Computed values

orthorhombic Ca2La (space group Cmcm); DFT (r2SCAN); mean atomic volume: 41.3 A^3/atom
tetragonal YPt5Al2 (space group I4/mmm); DFT (r2SCAN); mean atomic volume: 15.8 A^3/atom
tetragonal Ba2EuO3Br (space group P4/nmm); DFT (r2SCAN); mean atomic volume: 21.9 A^3/atom
monoclinic La3Ag3In (space group C2/m); DFT (r2SCAN); mean atomic volume: 28.1 A^3/atom
monoclinic Tl2CeCu2S4 (space group C2/m); DFT (r2SCAN); mean atomic volume: 22.9 A^3/atom
rhombohedral Li3CmS3 (space group R-3); DFT (r2SCAN); mean atomic volume: 20.0 A^3/atom
tetragonal Co4NiRhIr2 (space group P4/mmm); DFT (r2SCAN); mean atomic volume: 12.4 A^3/atom
tetragonal CaW2Si2C (space group P4/mmm); DFT (r2SCAN); mean atomic volume: 15.9 A^3/atom
hexagonal V4AsPN2 (space group P-6m2); DFT (r2SCAN); mean atomic volume: 11.5 A^3/atom
monoclinic Nd3IrO7 (space group Pm); DFT (r2SCAN); mean atomic volume: 14.1 A^3/atom; vs experiment: Nd3IrO7 (Cmcm): volume 13.82 Å³/atom (diffraction)
monoclinic TlBiGeS3 (space group P21/m); r2SCAN+rVV10; mean atomic volume: 26.0 A^3/atom
WOF3 (space group P212121); r2SCAN+U; mean atomic volume: 13.1 A^3/atom
monoclinic WPt8Zn2 (space group C2/m); DFT (r2SCAN); mean atomic volume: 15.0 A^3/atom
hexagonal niobium arsenide (NbAs) (space group P63/mmc); DFT (r2SCAN); mean atomic volume: 17.6 A^3/atom; vs experiment: NbAs (I41md): volume 17.39 Å³/atom (diffraction)
tetragonal LaPd2Ga2 (space group I4/mmm); DFT (r2SCAN); mean atomic volume: 19.7 A^3/atom
cubic Nb3Ir (space group Pm-3n); DFT (r2SCAN); mean atomic volume: 17.1 A^3/atom; vs experiment: volume 16.92 Å³/atom (diffraction)
tetragonal FeAgZn (space group P4/nmm); DFT (r2SCAN); mean atomic volume: 14.3 A^3/atom
monoclinic PdPaBr6 (space group C2/m); r2SCAN+rVV10; mean atomic volume: 31.0 A^3/atom
Rh2Pt6Zn (space group C2/m); DFT (r2SCAN); mean atomic volume: 14.8 A^3/atom
rhombohedral Sr2Rh2Cu15 (space group R-3m); DFT (r2SCAN); mean atomic volume: 14.2 A^3/atom
tetragonal Cs2PbF4 (space group I4/mmm); DFT (r2SCAN); mean atomic volume: 24.8 A^3/atom
orthorhombic Pd8Au2P (space group Immm); DFT (r2SCAN); mean atomic volume: 15.6 A^3/atom
trigonal Cs3KCo2Cl8 (space group P-3m1); r2SCAN+U+rVV10; mean atomic volume: 32.6 A^3/atom
orthorhombic Ce3YN4 (space group Cmmm); DFT (r2SCAN); mean atomic volume: 15.9 A^3/atom